First-principles data

DFT (LDA) run on Pb4SnS5 in C2/m, (010) surface, 4.1 Å film finished: calculated smallest direct gap = 1.576 eV
DFT (LDA) run on Ag2SnSe2Te in Cmc2_1, #36, (010) surface plane, 3.8 Å film finished: calculated smallest direct gap = 0.968 eV
LDA (VWN) run on Hf3Pt2Se10 in C2/m, sheet, 2 layers finished: calculated smallest direct gap = 0.572 eV
HSE12s run on BeHgS2 in Pna21 finished: calculated smallest direct gap = 2.685 eV
DFT-HSE06 run on CaZnOS in P6_3mc, #186, (11-20) surface plane, 5.6 Å film finished: calculated smallest direct gap = 3.758 eV [experimental value: CaZnOS (P63mc): optical gap 4.5 eV (the peak of the host exciton's band, not its onset, at 10 K, by luminescence excitation spectroscopy, on a powder)]
DFT-HSE06 run on Mg2Zn3S4Se in Cm finished: calculated smallest direct gap = 3.220 eV
r²SCAN+rVV10 run on ZrSn2S4Se2 in C2/m, #12, freestanding sheet, 1 layer finished: calculated smallest direct gap = 1.475 eV
DFT-HSE06 run on MgY2Te4 in C2/m, #12, (010) surface plane, 6.4 Å film finished: calculated smallest direct gap = 2.128 eV
DFT (LDA) run on MgPb2SSe2 in P3m1, #156 finished: calculated smallest direct gap = 0.548 eV
DFT (LDA) run on WMo2SSe5 in Cm, sheet, 2 layers finished: calculated smallest direct gap = 1.387 eV
optB88-vdW run on Sr4CaS5 in I4/mmm, (100) surface, 4.2 Å film finished: calculated smallest direct gap = 2.611 eV
DFT-PBEsol run on Mg2BiN in R-3m, (11-20) surface, 6.6 Å film (remark: doubtful: the gap is so narrow that the bands may be crossed or inverted) finished: calculated smallest direct gap = 0.246 eV
DFT-HSE06 run on Cs2Ge3Te5 in C2/m, #12 finished: calculated smallest direct gap = 0.429 eV
DFT-HSE06 run on La3NPSb in P2_1/m, #11 finished: calculated smallest direct gap = 0.200 eV
r²SCAN+rVV10 run on InGaSe3 in Cmc2_1, #36, freestanding sheet, 2 layers finished: calculated smallest direct gap = 1.668 eV
DFT-HSE06 run on SrCaHgP2 in Cmc2_1, #36, (010) surface plane, 8.3 Å film finished: calculated smallest direct gap = 1.024 eV
HISS run on Ca5As4P4 in C2/m, #12, (010) surface plane, 18.1 Å film finished: calculated smallest direct gap = 2.184 eV
DFT-r2SCAN run on wurtsalt ZnZrN2 in P3m1, #156, (11-20) surface plane, 4.9 Å film finished: calculated smallest direct gap = 2.100 eV
DFT-HSE06 run on Cs2GeBr6 in Fm-3m, (110) surface, 3.8 Å film finished: calculated smallest direct gap = 2.742 eV
DFT-PBEsol run on Rb2H2Te in C2/c, #15, (010) surface plane, 8.9 Å film finished: calculated smallest direct gap = 2.212 eV
DFT-PBEsol run on Li2O, slab model of the (311) surface, about 14 Å thick finished: calculated smallest direct gap = 2.973 eV
DFT-HSE06 run on Pb2CdSeTe2 in Imm2, #44 finished: calculated smallest direct gap = 1.436 eV
r²SCAN+rVV10 run on CoPS in P2_1/c, #14, (100) surface plane, 10.7 Å film finished: calculated smallest direct gap = 0.802 eV
sX-LDA run on InAl2P2Sb in I-4m2, (100) surface, 6.2 Å film finished: calculated smallest direct gap = 0.716 eV
TASK run on SrCu2Se2 in P-3m1, #164, (10-11) surface plane, 9.5 Å film finished: calculated smallest direct gap = 1.923 eV
WC run on CuGa2AsTe2 in I-4m2, #119, (100) surface plane, 10.4 Å film (remark: doubtful: the gap is so narrow that the bands may be crossed or inverted) finished: calculated smallest direct gap = 0.017 eV
DFT-HSE06 run on HfZr2SiC4 in P3m1, (11-20) surface, 3.4 Å film finished: calculated smallest direct gap = 1.692 eV
DFT-r2SCAN run on YCuS2 in P3m1, (11-20) surface, 5.8 Å film finished: calculated smallest direct gap = 1.696 eV
DFT (LDA) run on Ga4AlAs4Sb in R3m, #160, (11-20) surface plane, 4.1 Å film finished: calculated smallest direct gap = 1.756 eV
DFT-r2SCAN run on PbI2 in P3m1, #156, freestanding sheet, 1 layer finished: calculated smallest direct gap = 3.321 eV [experimental value: PbI2 (R-3m): band gap 2.98 eV (film, 1 layer, scanning tunnelling spectroscopy)]
DFT (LDA) run on MgV2O2F8 in C2/m, #12, freestanding sheet, 3 layers finished: calculated smallest direct gap = 3.341 eV
DFT-HSE06 run on SnHfSe3 in P2_1/m, #11, freestanding sheet, 1 layer finished: calculated smallest direct gap = 0.947 eV